First-principles data

crystal, symmetry, case, expt., method, remark, theoretical energy band gap [eV]
cubic perovskite AlLaO3, -, "(001) in-plane biaxial strain of +1.6%, no out-of-plane cell relaxation", unstrained AlLaO3 (amorphous): band gap = 5.6 eV, HSE06@PBE, -, 5.0
AlC2W3, P63/mmc, -, -, RPBE, -, 0.0
Mg3P2, P-3m1, -1% isotropic strain within the (0001) plane, unstrained Mg3P2 (Ia-3): band gap = 1.6 eV (approximate value), r2SCAN, -, 1.6
GaMg10Tl, C2, -1.5% isotropic strain within the (001) plane, -, LAK, -, 0.0
InBP2, P-4m2, -, -, r²SCAN+D4, doubtful: the gap is so narrow that the bands may be crossed or inverted, 0.0
CuMg2, P6222, -, "CuMg2 (Fddd): band gap = 0 eV (metallic, no gap)", LDA, -, 0.0
CGeSi2, I-42d, "(100) in-plane biaxial strain of +1.5%, no out-of-plane cell relaxation", -, PBE0@PBE, -, 1.7
Fe, Fm-3m, +1.6% isotropic strain within the (001) plane, "unstrained Fe (phase not stated): band gap = 0 eV (a metal, no gap)", PBEsol, doubtful, 0.0
ScB2As3, P-3m1, at 4.5 GPa, -, PBEsol+SOC, -, 0.0
BrHgMgSb, R3m, -, -, PBE+D3(BJ), -, 0.0
NaPSeTe, P3m1, at the lattice parameters of NaAsSeTe, -, HSE06@PBE, -, 0.4
Cl6Cs2LiY, P4/mmm, "ordered, space group P4/mmm, 67% unlike pairs", Cl6Cs2LiY (Fm-3m): band gap = 7.5 eV (estimate from optical spectroscopy), HSE06, -, 5.1
PdTi3, Pm-3m, -, -, PBE, -, 0.0
SeSn, -, sheet, -, LDA, -, 0.5
MgO2Zn, R-3m, -, Mg0.5Zn0.5O (alloy): band gap = 4.5 eV (film), LDA, -, 2.9
LaLuO3, Pnma, uniaxial strain ∥ [010]: +3%, "unstrained LaLuO3 (perovskite, Pnma): optical gap = 5.6 eV", PBE+D3, -, 4.5